crystal & space group & system & functional & remark & result & lab value \\
\hline
LaAuSTe & R-3m & - & vdW-DF-C09 & - & density of states N(E) averaged over approximately E$_F$ ± 0.2 eV 0.014 states/eV per atom & - \\
Cu$_2$GaAlS$_4$ & I-42m, #121 & - & HSE06 & - & mean atomic volume 18.8 Å^3/atom & - \\
MgZnO2 & P-3m1 & at 20 GPa & PBEsol & without LO-TO splitting & ω$_{max}$(Γ) 719 1/cm & - \\
Ta$_2$ZrMoP$_4$ & P3m1, #156 & - & vdW-DF3-opt1 & - & formation energy per atom -0.96 eV atom⁻¹ & - \\
wurtzite CdTe & - & +3% biaxial strain in the (11-20) plane & PBEsol+D3(BJ) & without LO-TO splitting & ω$_{max}$(Γ) 158 1/cm & unstrained CdTe (F-43m): highest zone-centre phonon 141 cm⁻¹ (Raman scattering) \\
ZnCd$_3$Zr$_4$Bi$_4$ & I4mm, #107 & - & PET-OMat-S (machine-learned potential) & - & bulk modulus 52 GPa & - \\
Ti5Ir3 & P4/mmm & - & vdW-DF-C09 & - & density of states N(E) averaged over approximately E$_F$ ± 0.2 eV 0.665 states/eV per atom & - \\
BaPdS$_2$O$_6$ & C2/c, #15 & - & r2SCAN & - & mean distance d$_{avg}$ of the 3 nearest atoms from the S site 1.550 angstrom & - \\
PdSeO4 & C2/c & +3.6% uniaxial strain along [100] & PBEsol & - & cell length a 8.052 angstrom; c 7.739 angstrom; crystallographic density D$_x$ 4.396 g/cm3; avg. NN distance r$_{NN}$ 1.734 angstrom; shortest bond length from O to its first coordination sphere 1.681 angstrom; longest center-to-vertex distance in the O coordination polyhedron 1.684 angstrom & PdSeO4 (C2/c): a = 8.171, b = 5.286, c = 8.115 Å (single crystal, single-crystal X-ray diffraction, on the paper's own axes) \\
LuAlTa$_2$O$_8$ & Imm2, #44 & - & HSE06 & - & theoretical E$_{gap}$ 4.43 eV & - \\
MgY$_2$Ir$_2$ & Immm, #71 & at 1.5 GPa & r2SCAN & - & cell length a 4.234 angstrom; lattice parameter b 5.894 angstrom; c 8.255 angstrom; crystallographic density D$_x$ 9.455 g/cm3; avg. NN distance r$_{NN}$ 2.762 angstrom; mean distance d$_{avg}$ of the 10 nearest atoms from the Ir site 2.915 angstrom & - \\
SnTe$_3$ & P4/mmm, #123 & - & HSE06 & - & theoretical E$_{gap}$ 0.00 eV & - \\
parascandolaite (KMgF$_3$) & - & - & PBEsol & - & mean atomic volume 12.7 Å^3/atom & volume 12.67 Å³/atom (diffraction) \\
NaBiZr$_2$O$_6$ & R3, #146 & - & PBEsol & without LO-TO splitting & ω$_{max}$(Γ) 762 1/cm & - \\
Sn$_2$Ge$_3$S$_2$Se$_3$ & R3m, #160 & at 0.5 GPa & r2SCAN & doubtful: the gap is so narrow that the bands may be crossed or inverted & theoretical minimum direct band gap 0.367 eV & - \\
NiPtPd$_8$Bi$_2$ & C2/m, #12 & at 6 GPa & r2SCAN & - & mean atomic volume 15.5 Å^3/atom & - \\
B3As2Sb & I-4m2 & +6.75% shear strain between [001] and [110] & PET-OMAD-S (machine-learned potential) & - & strain-induced change in total energy 23.32 meV per atom; shear stress 7.467 GPa & - \\
Ca$_2$Co$_3$Ag & R-3m, #166 & - & r2SCAN & without LO-TO splitting & ω$_{max}$(Γ) 231 1/cm & - \\
rock-salt BaO & - & -1% biaxial strain in the (001) plane & rigid-ion Morse (force field) & - & strain-induced change in total energy 2.040 meV per atom; mean in-plane normal stress in the tension-positive convention -1.615 GPa & - \\
Li$_2$InGaTe$_4$ & I-4, #82 & - & PBEsol & - & electron effective mass m* 0.21 m_0 & - \\
BaPt2Cd2 & I4/mmm & at 3 GPa & PBEsol & - & theoretical E$_{gap}$ 0.00 eV & - \\
NbRuSi & P-6m2, #187 & - & GW (G0W0@PBEsol) & - & theoretical E$_{gap}$ 0.00 eV & NbRuSi (TiFeSi type, oI36, Ima2): band gap 0 eV (a metal, no gap) \\
InSb-IV & Cmcm, #63 & -1.2% uniaxial strain along [001] & MACE-MPA-0 (machine-learned potential) & doubtful: it relaxed to a cell whose proportions differ from the given one's by over 8% & mean atomic volume 29.1 Å^3/atom & unstrained InSb (F-43m): volume 33.85 Å³/atom (diffraction) \\
Au$_2$Ag$_8$InSb & C2/m, #12 & - & vdW-DF-cx & doubtful & density of states N(E) averaged over approximately E$_F$ ± 0.4 eV 0.259 states/eV per atom & - \\
ScCu$_4$Sn & F-43m, #216 & - & r2SCAN & - & formation energy per atom -0.21 eV atom⁻¹ & - \\
InAgCl4 & I-4 & - & PET-MAD-S 1.6+D3(BJ) (machine-learned potential) & - & bulk modulus 12 GPa & - \\
In$_2$Ga$_2$PSbAs$_2$ & Pm, #6 & - & HSE03+SOC & - & theoretical minimum direct band gap 0.240 eV & - \\
SnGeTiO$_6$ & P312, #149 & - & optB88-vdW & - & formation energy per atom -2.31 eV atom⁻¹ & - \\
Ta$_4$InGeN$_2$ & P-6m2, #187 & on the lattice of V4InGeN2 & PBEsol & - & basal-plane ρ$_e$-ph at 300 K 23.14 uOhm cm; phonon-induced electrical resistivity in the c direction at 300 K 96.32 uOhm cm; λ 0.776; 300 K electron mean free path 3.713 nm & - \\
W3Cu2Al3 & P3m1 & - & LDA & - & theoretical E$_{gap}$ 0.00 eV & - \\
CoNi$_5$ & P-6m2, #187 & - & r2SCAN & - & formation energy per atom 0.02 eV atom⁻¹ & - \\
BSe & P6$_3$mc, #186 & - & r2SCAN+rVV10 & - & theoretical E$_{gap}$ 0.00 eV & - \\